ordered Zr0.5Ti0.5O2 (Cmmm), -1% isotropic strain within the (001) plane
functional: PET-OMAD-S+D3(BJ) (machine-learned potential)
energy relative to the unstrained cell: 2.641 meV/atom
mean in-plane stress, positive in tension: -3.756 GPa

Sn8SiC (Imm2)
functional: PET-OMAD-S (machine-learned potential)
volume: 28.6 Å³/atom

SnGe7Si4 (P3m1), +1% isotropic strain within the (0001) plane
functional: GGA-PBEsol
strain normal to the (0001) plane: -0.395 %

AgNaH2O2 (P21212), under uniaxial strain of +1% in the [100] direction
functional: GGA-PBEsol
remark: doubtful: the differences between the cells may be largely numerical noise or rounding
hole mass (harmonic mean over directions): 1.496 m_e

PtZn2Li (Fm-3m)
functional: GGA-PBEsol
density of states within about 0.2 eV of the Fermi level: 0.302 states/eV per atom
mean Fermi velocity: 10.14 10⁵ m/s

Sn2ZnNa6 (C2/m), +1.2% isotropic strain within the (010) plane
functional: GGA-PBEsol
density of states within about 0.2 eV of the Fermi level: 0.122 states/eV per atom
energy relative to the unstrained cell: 0.785 meV/atom
mean in-plane stress, positive in tension: 0.449 GPa

wurtzite AlP (P63mc)
functional: r²SCAN
energy relative to the zinc blende structure: 5.09 meV/atom

TiO2 (P42/nmc)
functional: WC
mean electron mass: 0.72 m_e
expt.: TiO2 (anatase, I41/amd): electron mass = 1 m_e (smallest effective mass, slightly oxygen-deficient)

ordered Ga0.5Al0.5P (P-4m2), under uniaxial strain of +1.6% in the [100] direction
functional: GGA-PBE
lattice constant c: 5.461 Å
density: 3.130 g/cm³
mean distance to the nearest neighbour: 2.385 Å
shortest distance from Al to its first shell of neighbours: 2.380 Å
longest distance from Al to its first shell of neighbours: 2.393 Å
mean transverse strain: -0.370 %

ordered AsSbSe0.5S0.5Te2 (Imm2)
functional: GGA-PBE
energy of formation: 0.04 eV/atom

NiAs-type MnSe (P63/mmc), -2% isotropic strain within the (0001) plane
functional: PBE0
largest spin moment on one atom: 4.374 μB

CdI2-type SnSe2, +3% isotropic strain within the (0001) plane
functional: PBE+D3(BJ)
lattice constant a: 3.957 Å
lattice constant c: 5.762 Å
density: 5.880 g/cm³
mean distance to the nearest neighbour: 2.764 Å
shortest distance from Se to its first shell of neighbours: 2.764 Å
longest distance from Se to its first shell of neighbours: 2.764 Å
expt.: unstrained SnSe2 (P-3m1): a = 3.811, c = 6.137 Å (powder X-ray diffraction); unstrained SnSe2 (trigonal, P-3m1): density = 6.01 g/cm³

FeCoPtNi (Pmmm), +5.4% shear strain between [001] and [010]
functional: SCAN
calculated band gap: 0.00 eV

MgGeO2 (P4/nmm)
functional: rVV10
lowest optical phonon at the zone centre (negative if imaginary): -133.7 cm⁻¹

B2 YZn (Pm-3m), at 2 GPa
functional: GGA-PBE
volume: 22.2 Å³/atom
expt.: YZn (Pm-3m) at ambient pressure: volume = 22.90 Å³/atom (diffraction)

CoRhRuTa (Pmmm)
functional: GGA-PBE
lowest optical phonon at the zone centre (negative if imaginary): 127.0 cm⁻¹

ReTaS2Te2 (P3m1)
functional: PBE+D3(BJ)
lattice constant a: 3.394 Å
lattice constant c: 12.50 Å
density: 9.139 g/cm³
mean distance to the nearest neighbour: 2.533 Å
shortest distance from Ta to its first shell of neighbours: 2.463 Å
longest distance from Ta to its first shell of neighbours: 2.769 Å

GeSnC2 (R3m)
functional: GGA-PBE
density: 6.034 g/cm³
mean distance to the nearest neighbour: 1.841 Å
lattice constant a: 3.423 Å
lattice constant c: 17.52 Å
mean distance from the Sn site to its 3 nearest neighbours: 2.172 Å

ordered Cd0.5Hg0.5Se (Pmn21)
functional: PBE+D3(BJ)
volume: 29.0 Å³/atom

ordered Ca0.5Ba0.5TiO3 (Pmm2)
functional: GGA-PBEsol
calculated smallest direct gap: 2.353 eV

PbInLi2 (Fm-3m)
functional: r²SCAN
density of states within about 0.2 eV of the Fermi level: 0.295 states/eV per atom

AlGaInP3 (Imm2)
functional: GGA-PBEsol
energy of formation: -0.38 eV/atom

orthorhombic PdS2
functional: rVV10
density of states within about 0.4 eV of the Fermi level: 0.168 states/eV per atom
shear modulus (Hill average): 23.25 GPa
Young's modulus (Hill average): 60.03 GPa
Poisson's ratio (Hill average): 0.291
longitudinal speed of sound in a polycrystal: 4.069 km/s
transverse speed of sound in a polycrystal: 2.210 km/s

HfVSe4 (P2/m)
functional: PBE+D3(BJ)
volume: 21.4 Å³/atom